compound  space group  experimental value  theory  result
CdAu2GeTe4  I-42m  -  r2SCAN  theoretical density 7.15 g/cm^3; energy above the lowest-energy combination of other phases 66 meV/atom; cohesive energy of the solid 2.76 eV atom⁻¹; DOS at EF 0.05 per eV per atom
SiNCl  Pca2_1  -  HSE06  calculated smallest direct gap 7.00 eV
La5Cr5O14  C2/c  -  r²SCAN+U  heat of formation -3.10 eV atom⁻¹
KFeO2  C2/c  KFeO2 (Pbca): ordered moment 3.91 μB (for Fe)  r²SCAN+U  maximum local moment m_max 3.67 μB; volume magnetization μ0M 0.00 T; energy by which FM order is favored over the best competing order -109.3 meV per magnetic atom